First-principles data

Compound; Symmetry; System; Method; Remark; Result; experiment
NbMo₂Si₆; C222; +2% isotropic strain within the (001) plane; r2SCAN+rVV10; -; atomic volume 14.1 Å³/atom; -
LiAlTe2; I4/mcm; -; SG4; -; calculated band gap Eg 1.01 eV; -
AgZnAsS₄; I4̄; -; DFT (r2SCAN); -; "lattice parameter along the a axis 5.526 angstrom; unit-cell parameter c 9.978 angstrom; mass density 4.102 g/cc; mean distance to the closest neighbouring atom 2.267 angstrom"; -
Pt₅Pd; Cmmm; -; DFT (PBEsol); -; "electronic density of states near the Fermi level (within about 0.2 eV) 1.775 states/eV per atom; G_VRH 68.74 GPa; Young's modulus E in the Hill approximation 190.3 GPa; Poisson's ratio from the Hill-averaged bulk and shear moduli 0.385; polycrystalline longitudinal sound velocity 4.276 km/s; transverse elastic wave velocity in the polycrystal 1.851 km/s"; -
Ge5SSeTe3; Cm; -2% biaxial strain in the (001) plane; HISS+SOC; -; "calculated lowest direct bandgap 1.208 eV; elastic strain energy 3.678 meV atom⁻¹; average in-plane stress (tensile positive) -1.158 GPa"; -
W₂CuAl; Pmmm; -; DFT (r2SCAN); -; "mass density 13.07 g/cc; mean distance to the closest neighbouring atom 2.609 angstrom; lattice parameter along the a axis 2.659 angstrom; b-axis lattice constant 4.178 angstrom; unit-cell parameter c 5.241 angstrom; average distance from the W site to its 12 nearest neighbors 2.748 angstrom"; -
K₆Au₂SeS₃; R3; -; WC; doubtful; reciprocal of the direction-averaged inverse hole effective mass 2.974 m₀; -
hexagonal zinc metatitanate; -; -; hybrid DFT (HSE06); -; "lattice parameter along the a axis 5.067 angstrom; unit-cell parameter c 13.91 angstrom; mass density 5.192 g/cc; mean distance to the closest neighbouring atom 1.897 angstrom; mean bond length at the Zn site for 6-fold coordination 2.137 angstrom"; a = 5.079, c = 13.927 Å (ilmenite), density 5.16 g/cm³
TiTaSb; I4/mmm; -; DFT (r2SCAN); -; lowest zone-centre optic mode frequency (negative when imaginary) 98.86 cm⁻¹; -
AsSCl; P6₃mc; -; DFT (LDA); -; "c13 13.58 GPa; c33 36.17 GPa; c44 10.80 GPa; Poisson's ratio from the Hill-averaged bulk and shear moduli 0.265"; -
yttrium orthotantalate (YTaO₄); P4/nbm; -; LAK; doubtful: it includes the strain energy of another functional's geometry; ΔHf -3.64 eV/atom; YTaO4 (M' monoclinic, P2/c): formation enthalpy -2067 kJ/mol (powder, 298 K, oxide melt solution calorimetry with literature oxide enthalpies)
MgSeO4; I-4; -; MS0; -; ΔHf -1.53 eV/atom; MgSeO4 (phase not stated): formation enthalpy -968.51 kJ/mol (298 K)
Ca3Cd2Sb4; C2/m; -; DFT (PBEsol); -; lowest zone-centre optic mode frequency (negative when imaginary) 44.32 cm⁻¹; -
K₂PdS₂; Immm; -; DFT (PBEsol); -; atomic volume 23.6 Å³/atom; -
K4Na2PSb; P-6m2; -; DFT (PBEsol); -; atomic volume 33.3 Å³/atom; -
MgZrGa2; P4/mmm; -; DFT (r2SCAN); -; atomic volume 17.8 Å³/atom; -